Computed values

Formula, Symmetry, System, lab value, Theory, Remark, Result
LuAlO3, Imma, -, -, MACE-MPA-0 (machine-learned potential), -, atomic volume 10.1 Å³/atom
In2CS(11-20) surface, "P3m1, trigonal", 3.8 Å thick film, -, PET-MAD-S 1.6 (machine-learned potential), -, surface energy σ 0.68 J m-2
Pd-Cu compound Pd3Cu, "I4/mmm, tetragonal", "neutral Pd antisite on the Cu site, 32-atom supercell", -, DFT-PBEsol, -, mean outward displacement of first-shell atoms from the defect site 0.028 angstrom; maximum atomic displacement in the host lattice 0.031 angstrom
zinc hafnium tin oxide (Zn2HfSnO6), "R3, rhombohedral", -, -, DFT (r2SCAN), -, calculated widest band gap in the vicinity of the Fermi level 3.373 eV; calculated E_LUMO − E_HOMO 3.373 eV
GaAl4PAs4, R3m, "(11-20) surface, 6.0 Å film", -, DFT-PBE, -, average nearest-neighbour interatomic distance 2.434 angstrom; geometric slab thickness excluding atomic radii 4.569 angstrom; minimum interatomic distance 2.335 angstrom
Mg3Hg3SeS5, "Cm, monoclinic", -, -, DFT-PBE, -, crystallographic density Dx 4.948 g/cm3; average nearest-neighbour interatomic distance 2.510 angstrom; lattice parameter a 7.247 angstrom; b-axis length 12.55 angstrom; unit-cell parameter c 7.161 angstrom; β (conventional cell) 109.7 °
Bi4Sb2Se9, -, two-dimensional crystal, -, DFT-PBEsol, doubtful: the cell and its end members may not have kept one structure, ΔE_mix vs. isostructural 2D Sb2Se3 and 2D Bi2Se3 -1.775 meV per atom
gallium aluminum oxide (GaAl3O6), "R3, rhombohedral", "neutral O vacancy (site 2 of 2), 40-atom supercell", -, DFT-PBEsol, -, mean outward displacement of first-shell atoms from the defect site -0.033 angstrom; maximum atomic displacement in the host lattice 0.151 angstrom
W4Se7Te, "P3m1, trigonal", -, -, GFN1-xTB (tight binding), -, calculated widest band gap in the vicinity of the Fermi level 0.853 eV; calculated E_LUMO − E_HOMO 0.853 eV
A15 Nb3Pb, -, "In at the Pb position, doped with 25% indium", -, DFT-PBE, -, lattice parameter a 5.356 angstrom; average distance from the dopant site to its 12 nearest neighbors 2.966 angstrom; volume change per atom -0.639 %
aluminum nitride, -, "neutral Al vacancy, 36-atom supercell", -, LAK, -, net spin magnetisation per cell 3 μB; highest spin magnetic moment among all atomic sites 0.478 μB
In3Al2AsSb4, "Cm, monoclinic", -, -, PET-MAD-S 1.6 (machine-learned potential), -, atomic volume 31.2 Å³/atom
Hf-Au compound Hf2Au, "I4/mmm, tetragonal", "(110) surface plane, 9.1 Å thick film", -, DFT-PBE, doubtful: it includes the strain energy of another functional's geometry, surface energy σ 1.91 J m-2
titanium niobium silicide (TiNbSi4), "F222, orthorhombic", -, -, DFT (LDA), -, density of states N(E) averaged over approximately EF ± 0.4 eV 0.273 states/eV per atom
SnSi3, R3m, -, -, DFT-PBE, -, atomic volume 24.0 Å³/atom
GaAlAsSb, "R3m, rhombohedral", "neutral As antisite on the Ga site, +0.8% biaxial strain in the (0001) plane of the ordered structure, 28-atom supercell", -, PBE0, doubtful, net spin magnetisation per cell 0.000 μB
gallium aluminum oxide (GaAlO3), "R-3, rhombohedral", "(0001) surface plane, 13.4 Å thick film", -, DFT-PBE, -, ionization potential (IP) 6.51 eV
yttria, "R-3c, rhombohedral", "Hg at the Y position, on 1 of 12 sublattice sites", undoped Y2O3 (Ia-3): band gap = 5.6 eV (approximate), DFT-PBEsol, -, calculated widest band gap in the vicinity of the Fermi level 2.666 eV; calculated E_LUMO − E_HOMO 0.000 eV
SiGe3, Imm2, "(010) surface, 19.6 Å film, hydrogen-capped", -, DFT (LDA), -, ionization potential (IP) 4.23 eV
1T-hafnium disulfide, "P-3m1, trigonal", -, "a = 3.63, c = 5.86 Å (hexagonal), density = 6.03 g/cm³", PBE+D3(BJ), -, lattice parameter a 3.598 angstrom; unit-cell parameter c 5.755 angstrom; crystallographic density Dx 6.242 g/cm3; average nearest-neighbour interatomic distance 2.536 angstrom; average layer spacing d_avg 5.755 angstrom
monoclinic hafnia(010) surface, "P21/c, monoclinic", 10.3 Å thick film, -, hybrid DFT (HSE06), -, ionization potential (IP) 4.60 eV
NaCl-type scandium monosulfide(001) surface, -, 10.3 Å thick film, "bulk ScS (Fm-3m): band gap = 0 eV (a metal, no gap)", DFT-PBEsol, -, calculated electronic band gap 0.00 eV
γ-TiCu(100) surface, "P4/nmm, tetragonal", 9.4 Å thick film, -, DFT (LDA), -, work function 3.35 eV
InGa4P5, Cm, -, -, SCAN, -, calculated widest band gap in the vicinity of the Fermi level 1.507 eV; calculated E_LUMO − E_HOMO 1.507 eV
B6P, R-3m, "(10-11) surface, 9.5 Å film", -, DFT (LDA), -, work function 5.93 eV
nickel monoboride, "Cmcm, orthorhombic", "neutral B vacancy, supercell of 24 atoms, under boron-rich conditions", -, DFT (r2SCAN), doubtful: it includes the strain energy of another functional's geometry, formation enthalpy 0.33 eV
PdTa2S4Se2, "Cm, monoclinic", -, -, PBE+D3(BJ), -, lattice parameter a 11.88 angstrom; b-axis length 3.274 angstrom; unit-cell parameter c 10.11 angstrom; crystallographic density Dx 7.095 g/cm3; average nearest-neighbour interatomic distance 2.434 angstrom; β (conventional cell) 116.1 °
calcium copper oxide (CaCuO2), "P4/mmm, tetragonal", "In at the Cu position, on 1 of 8 sublattice sites", -, DFT (r2SCAN), -, density of states N(E) averaged over approximately EF ± 0.4 eV 0.150 states/eV per atom
TiGeSi(001) surface, "C2/c, monoclinic", 4.4 Å thick film, -, DFT (r2SCAN), -, work function 3.77 eV
Mg2AuAgZn2, P-6m2, -, -, DFT-PBEsol, -, density of states N(E) averaged over approximately EF ± 0.4 eV 0.253 states/eV per atom
KCl, -, "(110) film, about 8 Å thick, with Na for the outermost K", -, PBE+D3(BJ), -, ionization potential (IP) 5.85 eV
ZrSeTe, P3m1, "sheet, 2 layers", -, PBE+D3(BJ), doubtful, work function 4.89 eV